First-principles data

| Formula | Symmetry | System | experiment | Theory | Result |
|---|---|---|---|---|---|
| hexagonal-diamond germanium | - | +2% uniaxial deformation along [1-100] | - | LDA | computed energy gap 0.00 eV |
| tetragonal LaScGa2 | P4/mmm | - | - | optB88-vdW | electronic DOS in a window of about ±0.2 eV centered on the Fermi energy 0.627 states/eV per atom; mean magnitude of the group velocity on the Fermi surface 3.660 10⁵ m/s |
| tetragonal NaH2N | P-421m | (001) in-plane biaxial strain of -1.5% | - | r2SCAN+D3(BJ) | computed energy gap 3.28 eV |
| orthorhombic InAlAsSb | Pmm2 | -3.6% biaxial strain in (100), no Poisson relaxation | - | PET-MAD-S 1.6 (machine-learned potential) | strain energy 32.47 meV atom⁻¹; mean in-plane normal stress in the tension-positive convention -5.382 GPa |
| trigonal Sc3Ru2Rh | P-3m1 | - | - | optB88-vdW | electronic DOS in a window of about ±0.4 eV centered on the Fermi energy 0.572 states/eV per atom |
| trigonal CsTiO6I | P312 | (0001) in-plane biaxial strain of -3% | - | MACE-MPA-0+D3(BJ) (machine-learned potential) | average volume per atom 17.1 Å³ per atom |
| Sb2SnSe5 | P1 | -0.8% biaxial strain in the (001) plane | - | GW (G0W0 from HSE06) | computed energy gap 2.51 eV |
| trigonal Hf2VSe4Te2 | P3m1 | - | - | rVV10+SOC | magnetic moment per atom 0.13 μ_B/atom |
| orthorhombic scandium monosilicide | Pnma | in the TiSi lattice | - | LDA (VWN) | electronic DOS in a window of about ±0.2 eV centered on the Fermi energy 0.555 states/eV per atom |
| orthorhombic KRb3Cl4F4 | Amm2 | - | - | HSE03 | shear sound speed (polycrystalline) 1.580 km/s; Debye temperature (elastic) 180.3 K |
| Ni2CuSn | I4/mmm | -1% biaxial strain in the (001) plane | unstrained Ni2CuSn (Fm-3m): volume 13.05 Å³/atom (diffraction) | GGA-PBEsol | average volume per atom 12.7 Å³ per atom |
| tetragonal Hf3Se2 | I4/mmm | +0.5% uniaxial deformation along [110] | - | HSE06+D3(BJ) | average volume per atom 19.8 Å³ per atom |